Pt7Ti [Fm-3m]
functional: PET-OMat-S (machine-learned potential)
longitudinal sound velocity v_l (polycrystalline): 4.133 km/s
polycrystalline transverse sound velocity: 1.895 km/s
θ_D from elastic constants: 254.9 K

Cu6LuS8 [Fm-3m]
functional: SevenNet-l3i5 (machine-learned potential)
longitudinal sound velocity v_l (polycrystalline): 4.604 km/s
polycrystalline transverse sound velocity: 1.431 km/s
θ_D from elastic constants: 171.5 K

Ag3Ga [Pm-3m]
functional: PET-OMAD-S (machine-learned potential)
longitudinal sound velocity v_l (polycrystalline): 3.591 km/s
polycrystalline transverse sound velocity: 1.487 km/s
θ_D from elastic constants: 197.4 K

Lu4AsP3 [Pm-3m]
functional: r2SCAN
longitudinal sound velocity v_l (polycrystalline): 4.719 km/s
polycrystalline transverse sound velocity: 2.909 km/s
θ_D from elastic constants: 343.8 K

AlCo7 [Fm-3m]
functional: MEAM (force field)
longitudinal sound velocity v_l (polycrystalline): 6.254 km/s
polycrystalline transverse sound velocity: 3.049 km/s
θ_D from elastic constants: 446.3 K

Co6Hf2C [Fm-3m]
functional: PET-OMat-S (machine-learned potential)
longitudinal sound velocity v_l (polycrystalline): 5.484 km/s
polycrystalline transverse sound velocity: 3.003 km/s
θ_D from elastic constants: 440.1 K

zinc polonide [P63mc]
functional: HSE06
longitudinal sound velocity v_l (polycrystalline): 3.028 km/s
polycrystalline transverse sound velocity: 1.620 km/s
θ_D from elastic constants: 169.6 K

Pt5Co3 [P4/mmm]
functional: PBEsol
longitudinal sound velocity v_l (polycrystalline): 4.863 km/s
polycrystalline transverse sound velocity: 2.583 km/s
θ_D from elastic constants: 361.0 K

Cu4IrTa [F-43m]
functional: PET-OMAD-S (machine-learned potential)
longitudinal sound velocity v_l (polycrystalline): 4.967 km/s
polycrystalline transverse sound velocity: 2.554 km/s
θ_D from elastic constants: 368.3 K

Fe2O3 [Ia-3]
functional: MACE-MPA-0 (machine-learned potential)
longitudinal sound velocity v_l (polycrystalline): 7.316 km/s
polycrystalline transverse sound velocity: 3.733 km/s
θ_D from elastic constants: 555.9 K
observed: Fe2O3 (corundum, R-3c): longitudinal speed of sound = 7.901 km/s (ceramic, ultrasonic measurement), transverse speed of sound = 4.163 km/s (ceramic, ultrasonic measurement); Fe2O3 (hematite, R-3c): Debye temperature = 660 K (from elastic constants)

CdCu4Zr [F-43m]
functional: MACE-MPA-0 (machine-learned potential)
longitudinal sound velocity v_l (polycrystalline): 4.744 km/s
polycrystalline transverse sound velocity: 2.459 km/s
θ_D from elastic constants: 334.8 K

NiNa2S2 [Ibam]
functional: PBEsol
remark: not the ground state
longitudinal sound velocity v_l (polycrystalline): 4.503 km/s
polycrystalline transverse sound velocity: 2.229 km/s
θ_D from elastic constants: 278.8 K

VRu [Imma]
functional: r2SCAN
longitudinal sound velocity v_l (polycrystalline): 6.697 km/s
polycrystalline transverse sound velocity: 3.546 km/s
θ_D from elastic constants: 497.3 K

PbEr3B [Pm-3m]
functional: PET-OMat-S (machine-learned potential)
longitudinal sound velocity v_l (polycrystalline): 3.789 km/s
polycrystalline transverse sound velocity: 2.392 km/s
θ_D from elastic constants: 268.9 K

AuPd3Fe [Cmcm]
functional: PBEsol
longitudinal sound velocity v_l (polycrystalline): 4.628 km/s
polycrystalline transverse sound velocity: 2.221 km/s
θ_D from elastic constants: 304.3 K

V6NiSn [Pm-3]
functional: SevenNet-l3i5 (machine-learned potential)
longitudinal sound velocity v_l (polycrystalline): 5.292 km/s
polycrystalline transverse sound velocity: 2.202 km/s
θ_D from elastic constants: 307.8 K

Ni2Co3Mo3 [Pmm2]
functional: PBEsol
longitudinal sound velocity v_l (polycrystalline): 5.929 km/s
polycrystalline transverse sound velocity: 2.738 km/s
θ_D from elastic constants: 397.6 K

tantalum carbide [P63/mmc], started as NiAs type
functional: r2SCAN
longitudinal sound velocity v_l (polycrystalline): 6.406 km/s
polycrystalline transverse sound velocity: 3.710 km/s
θ_D from elastic constants: 539.4 K
observed: TaC (Fm-3m): Debye temperature = 616 K (calorimetric, per gram-atom of alloy, low-temperature heat capacity)

CoPtPd2 [I-4m2]
functional: r2SCAN
longitudinal sound velocity v_l (polycrystalline): 4.612 km/s
polycrystalline transverse sound velocity: 2.278 km/s
θ_D from elastic constants: 314.2 K

Hg4STe3 [P-43m]
functional: PBEsol
longitudinal sound velocity v_l (polycrystalline): 2.775 km/s
polycrystalline transverse sound velocity: 1.206 km/s
θ_D from elastic constants: 127.5 K

vacancy-ordered double perovskite cesium tellurium chloride
functional: CHGNet 0.3.0 (machine-learned potential)
longitudinal sound velocity v_l (polycrystalline): 1.781 km/s
polycrystalline transverse sound velocity: 0.843 km/s
θ_D from elastic constants: 85.90 K

Ag7Ge [Fm-3m]
functional: PET-OMAD-S (machine-learned potential)
longitudinal sound velocity v_l (polycrystalline): 3.795 km/s
polycrystalline transverse sound velocity: 1.667 km/s
θ_D from elastic constants: 219.1 K

Pb2AlNbO6 [Fm-3m]
functional: PET-OMat-S (machine-learned potential)
longitudinal sound velocity v_l (polycrystalline): 5.785 km/s
polycrystalline transverse sound velocity: 3.179 km/s
θ_D from elastic constants: 454.8 K

Mo3VB4 [P-1]
functional: PBEsol
longitudinal sound velocity v_l (polycrystalline): 8.357 km/s
polycrystalline transverse sound velocity: 4.757 km/s
θ_D from elastic constants: 733.3 K

Ni3Co4Fe [Pmm2]
functional: PBEsol
longitudinal sound velocity v_l (polycrystalline): 6.380 km/s
polycrystalline transverse sound velocity: 3.413 km/s
θ_D from elastic constants: 518.4 K

Pt3Ta [Pm-3m]
functional: PET-OMat-S (machine-learned potential)
longitudinal sound velocity v_l (polycrystalline): 4.260 km/s
polycrystalline transverse sound velocity: 1.740 km/s
θ_D from elastic constants: 233.1 K

CdCoO2 [P4/mmm]
functional: r2SCAN
longitudinal sound velocity v_l (polycrystalline): 5.800 km/s
polycrystalline transverse sound velocity: 2.901 km/s
θ_D from elastic constants: 427.9 K

cubic perovskite NiTlF3 [Pm-3m]
functional: MACE-MPA-0 (machine-learned potential)
remark: not the ground state
longitudinal sound velocity v_l (polycrystalline): 3.941 km/s
polycrystalline transverse sound velocity: 2.100 km/s
θ_D from elastic constants: 288.2 K

Sc6HfGeN [F-43m]
functional: PET-OMat-S (machine-learned potential)
longitudinal sound velocity v_l (polycrystalline): 4.674 km/s
polycrystalline transverse sound velocity: 2.554 km/s
θ_D from elastic constants: 311.9 K

PbSnMo6 [Pm-3]
functional: PET-OMAD-S (machine-learned potential)
longitudinal sound velocity v_l (polycrystalline): 5.642 km/s
polycrystalline transverse sound velocity: 3.048 km/s
θ_D from elastic constants: 397.8 K

MoW [Fd-3m]
functional: EAM (force field)
longitudinal sound velocity v_l (polycrystalline): 5.696 km/s
polycrystalline transverse sound velocity: 3.071 km/s
θ_D from elastic constants: 406.2 K

LuCu6Se8 [Fm-3m]
functional: SevenNet-l3i5 (machine-learned potential)
longitudinal sound velocity v_l (polycrystalline): 3.365 km/s
polycrystalline transverse sound velocity: 1.035 km/s
θ_D from elastic constants: 117.8 K